Simulation summary

SevenNet-0 (machine-learned potential) gives Zr2NiSi3 [P63/mmc, hexagonal] a bulk elastic modulus of 171 GPa.
LDA gives spinel CdIn2O4 (under 4 GPa pressure) an effective mass of electrons of 0.17 mₑ.
r²SCAN gives Nb2CoCu [I4/mmm, tetragonal] a density ρ of 8.885 g/cm³, an average nearest-neighbor distance of 2.572 angstrom, a unit cell dimension a of 3.821 angstrom, a lattice parameter c of 15.78 angstrom and an average distance from the Nb site to its first coordination shell of 2.783 angstrom.
rev-vdW-DF2 predicts that TaPt2Se4Te2 [Cm] (remark: doubtful: the average over energy may be far from the value at the Fermi level itself, and can even change the other way) has a density of states within about 0.2 eV of the Fermi energy of 0.458 states/eV per atom.
r2SCAN+D3(BJ) gives C4H8N10O8 [P-1, triclinic] (+1.6% (010) biaxial strain) a unit cell dimension a of 5.858 angstrom, a lattice constant b of 7.263 angstrom, a lattice parameter c of 8.312 angstrom, a density ρ of 1.865 g/cm³, an average nearest-neighbor distance of 1.198 angstrom and a shortest C–X distance (X in the first shell) of 1.312 angstrom. Experimentally, C4H8N10O8 (P-1) has a = 5.769, b = 7.321, c = 8.406 Å (single crystal, 296 K, single-crystal X-ray diffraction, on the paper's own axes).
GGA-PBEsol gives Nb3MoAs6 [Cm, monoclinic] (under 6 GPa pressure) a density of states within about 0.2 eV of the Fermi energy of 0.322 states/eV per atom.
HSE06 gives PdS [P63/mmc, hexagonal] a density of states within about 0.2 eV of the Fermi energy of 0.350 states/eV per atom.
LDA predicts that Zr3W2 [I4/mmm] has a calculated E_gap of 0.00 eV.
LDA predicts that Ti5MoSi2 [P-4m2, tetragonal] (remark: doubtful: it includes the strain energy of another functional's geometry) has a formation energy per atom of -0.53 eV per atom.
HSE06+D3 predicts that δ-GaSe [P63mc, hexagonal] (uniaxial strain ∥ [1-100]: +2.4%) has a calculated smallest direct gap of 1.660 eV, a total energy per atom referenced to zero strain of 3.214 meV per atom and a uniaxial stress (+ tensile, − compressive) of 2.138 GPa. Experimentally, GaSe (P63mc) has a band gap of 3.5 eV (film, 1 layer, 77 K, scanning tunnelling spectroscopy).
LDA+SOC predicts that Ti3NbRu3Co [P4mm] has a density of states within about 0.2 eV of the Fermi energy of 0.721 states/eV per atom, a highest spin magnetic moment among all atomic sites of 0.832 μB and a maximum magnitude of the site-projected orbital moment of 0.048 μB.
vdW-DF-cx predicts that HgF [I4/mmm, tetragonal] (under 1 GPa pressure) has a calculated E_gap of 0.52 eV.
HSE06+D3(BJ) predicts that 2H-TaTe2 has a density of states within about 0.2 eV of the Fermi energy of 0.731 states/eV per atom.
HSE06 gives BeHg4S5 [R3m, rhombohedral] a calculated smallest direct gap of 0.832 eV.
GGA-PBEsol gives Mg2Fe3Ge [R-3m, rhombohedral] a net magnetization of 0.94 μB/atom.
MACE-MPA-0 (machine-learned potential) predicts that CaAg2SnSSe3 [P1, triclinic] has a formation energy per atom of -0.65 eV per atom.
r²SCAN predicts that FePd3Ni4 [I4/mmm] has a net magnetization of 0.91 μB/atom.
r2SCAN+D3(BJ) predicts that CrO2 [R3m] has an arithmetic mean of the Voigt and Reuss shear moduli of 58.51 GPa, an E_Hill of 148.2 GPa, an elastic modulus C11 of 489.8 GPa, an elastic modulus C12 of 168.4 GPa, an elastic modulus C13 of 13.18 GPa and an elastic modulus C33 of 58.54 GPa.
PBEsol+DMFT predicts that Fe2GaC [P-6m2, hexagonal] has a calculated E_gap of 0.00 eV.
GW (G₀W₀@PBE) predicts that MgY [Pm-3m, cubic] (lattice parameters set to MgLa values) has a density of states within about 0.2 eV of the Fermi energy of 1.156 states/eV per atom and a Fermi-surface average of v_F of 3.834 10⁵ m/s.
HSE06 gives Ti3Al [P63/mmc, hexagonal] (+1.2% (10-10) biaxial strain) a calculated E_gap of 0.00 eV. As measured, unstrained Ti3Al (P63/mmc) has a band gap of 0 eV (metallic, no gap).
PBEsol+DMFT gives TaNiPt [C2/m, monoclinic] (+2% (001) biaxial strain) a long-time d-shell moment in the paramagnet (maximum over sites) of 0.055 μB, a largest unscreened (instantaneous) d-shell local moment of 1.047 μB and a ratio of the quasiparticle effective mass to the band mass of 1.137.
TASK predicts that HCl [Pnma, orthorhombic] (under 1.5 GPa pressure) has an effective mass of electrons of 0.81 mₑ.
MVS gives NpMn2Si2 [I4/mmm, tetragonal] (remark: doubtful) a calculated E_gap of 0.00 eV.
WC predicts that CaInSn4 [Immm] (on the lattice of SrInSn4) has a density of states within about 0.2 eV of the Fermi energy of 0.455 states/eV per atom.
PET-OMat-S (machine-learned potential) gives Fe2Co3In [C2/m, monoclinic] a lowest Γ-point phonon frequency excluding acoustic modes (imaginary reported as negative) of 118.2 cm-1.
GAM predicts that YLu3Cu4C4 [Amm2, orthorhombic] (remark: doubtful: it includes the strain energy of another functional's geometry) has an energy relative to the I-42m ordering of 0.274 meV per atom.
GGA-PBEsol gives Fe9CoPt2 [C2/m] (+4.5% biaxial strain in the (001) plane, other dimensions held) an average nearest-neighbor distance of 2.502 angstrom, a shortest Fe–X distance (X in the first shell) of 2.451 angstrom and a distance from Fe to its farthest first-shell neighbor of 3.112 angstrom.
BEEF-vdW predicts that B-Ta2O5 [C2/c, monoclinic] (-1% (100) biaxial strain) has a directionally averaged hole effective mass (harmonic mean) of 3.999 mₑ.
PET-MAD-S 1.6 (machine-learned potential) gives Ga3BNAs3 [Cm, monoclinic] an arithmetic mean of the Voigt and Reuss shear moduli of 50.78 GPa, an E_Hill of 126.8 GPa, a Poisson's ratio (Voigt–Reuss–Hill average) of 0.248, a longitudinal acoustic velocity (polycrystalline average) of 5.287 km s⁻¹, a polycrystalline transverse sound velocity of 3.059 km s⁻¹ and an elastic Debye temperature θ_D of 389.0 K.
WC predicts that Ba2SrGaO [P4/mmm] has a density of states within about 0.2 eV of the Fermi energy of 0.727 states/eV per atom.
rVV10 predicts that SbSe2 [C2/m] (-1% biaxial strain in the (001) plane) (remark: doubtful) has an effective mass of electrons of 0.26 mₑ.